C22H25Br2NO2S2Sn (space group P-1, triclinic) / DFT (PBEsol) / hole mass (harmonic mean over directions): 3.833 m_e
ZrSi5Ge6 (space group C222, orthorhombic) / DFT (PBEsol) / formation energy: 0.2 eV per atom
Rb2Sn2AsBi (space group P3m1, trigonal) / PBEsol+D3(BJ) / volume: 34 Å³ per atom
ThSi2-type YSi2 (space group I41/amd), +1.2% biaxial strain in the (001) plane / DFT (PBEsol) / volume: 19 Å³ per atom; vs measured: unstrained YSi2 (P6/mmm): volume = 17.71 Å³/atom (diffraction)
Ba2UZnO6 (space group Fm-3m, cubic), (001) in-plane biaxial strain of +4.5% / r2SCAN meta-GGA (remark: doubtful: two programs disagree under PBEsol) / static dielectric constant: 80
MnAu2In (space group Pmmm, orthorhombic) / r2SCAN meta-GGA / formation energy: -0.2 eV per atom
L12 Pt3Sn (space group Pm-3m, cubic), uniaxial strain ε = -1% along [111] / PET-OMAD-S (machine-learned potential) / volume: 16 Å³ per atom; vs measured: unstrained Pt3Sn (Pm-3m): volume = 16.00 Å³/atom (diffraction)
Al2B4SbAs5 (space group Cm) / r2SCAN meta-GGA / volume: 17 Å³ per atom
α-Bi2SeO5 (space group Aem2, orthorhombic), shear strain of +1.8% between the [001] and [100] directions / rVV10 / calculated band gap: 2.7 eV
TaIr3 (space group Pmmn) / PET-OMat-S (machine-learned potential) / elastic Debye temperature: 371.3 K
Mo2SnC (space group R3m, rhombohedral) / DFT (PBEsol) / density of states within about 0.2 eV of the Fermi level: 0.679 states/eV per atom / mean Fermi velocity: 4.110 10⁵ m/s
BaAuP (space group P-6m2, hexagonal), uniaxial strain ε = +1.5% along [0001] / HSE06 hybrid DFT / calculated band gap: 0.0 eV
WFeNi6 (space group P4/mmm, tetragonal), under an applied pressure of 10 GPa / PBEsol+DMFT / largest lasting moment of a d shell in the paramagnet: 2.598 μB / largest instantaneous moment of a d shell: 2.765 μB
Co4AgSn5 (space group P4/mmm, tetragonal) / HSE06 hybrid DFT (remark: doubtful) / volume: 20 Å³ per atom
MnCo2Al (space group Fm-3m, cubic) / HSE12 (remark: doubtful) / shear modulus (Hill average): 71.27 GPa / Young's modulus (Hill average): 173.6 GPa / elastic constant C11: 154.7 GPa / elastic constant C12: 76.57 GPa / elastic constant C44: 106.5 GPa / Poisson's ratio (Hill average): 0.218
Y2Ir2Co (space group Immm, orthorhombic) / TPSS / density of states within about 0.2 eV of the Fermi level: 0.906 states/eV per atom / spin polarisation near the Fermi level: -25.03 % / largest spin moment on one atom: 1.515 μB